DFT results

PBEsol predicts that FeB-type TiSi (Pnma) has a lattice constant a of 6.458 Å, a lattice constant b of 3.619 Å and a lattice constant c of 4.967 Å. Experiment gives it a = 6.55, b = 3.64, c = 4.99 Å (published cell of synthetic TiSi, on the paper's own axes). r2SCANh predicts that Ni3S4 (Fd-3m) has a lattice constant a of 9.550 Å. In experiments on Ni3S4 (Fd-3m), a = 9.48 Å. optB86b-vdW predicts that olivine LiFePO₄ has a lattice constant a of 10.266 Å, a lattice constant b of 6.000 Å and a lattice constant c of 4.690 Å. Experiment gives LiFePO4 (Pnma) a = 4.695, b = 10.319, c = 6.003 Å (olivine, powder, 300 K, Pbnm setting, X-ray diffraction, on the paper's own axes). PBEsol gives witherite (BaCO₃) a lattice constant a of 6.370 Å and a lattice constant b of 5.287 Å. Experiment gives it a = 6.428, b = 5.316, c = 8.892 Å (diffraction, on the paper's own axes). rev-vdW-DF2 gives Th3P4-type Nd₃Te₄ a lattice constant a of 9.480 Å. When it is measured, a = 9.43 Å (diffraction). vdW-DF-cx predicts that orthorhombic Rb₄Ge(P₂Se₆)₂ (Pca2₁) has a lattice constant a of 14.169 Å, a lattice constant b of 7.206 Å and a lattice constant c of 24.175 Å. In experiments on it, a = 14.188, b = 7.357, c = 24.291 Å (293 K, diffraction, on the paper's own axes). r2SCAN gives cubic GdPd₃ (Pm-3m) a lattice constant a of 4.127 Å. In the lab, GdPd3 (Pm-3m) shows a = 4.085 Å (304 K, X-ray diffraction). BEEF-vdW gives CsSbSe2 (P21/c) a lattice constant a of 8.195 Å, a lattice constant b of 10.416 Å, a lattice constant c of 7.601 Å and a cell angle β of 101.86 degrees. r2SCAN predicts that frohbergite (FeTe₂) has a lattice constant a of 5.246 Å, a lattice constant b of 6.246 Å and a lattice constant c of 3.880 Å. Experiment gives it a = 5.26 Å (ε, oP6, on the paper's own axes). AM05 gives sapphire (Al₂O₃) a lattice constant a of 4.776 Å and a lattice constant c of 13.027 Å. As measured, it has a = 4.758 Å. r2SCAN+D3 predicts that chalcopyrite CuGaS₂ has a lattice constant a of 5.291 Å and a lattice constant c of 10.459 Å. When CuGaS2 (I-42d) is measured, a = 5.34, c = 10.47 Å (experimental value quoted from Hahn et al.). B3LYP gives Li3NiCoMnO6 (C2) a lattice constant a of 4.996 Å, a lattice constant b of 8.632 Å, a lattice constant c of 5.050 Å and a cell angle β of 109.41 degrees.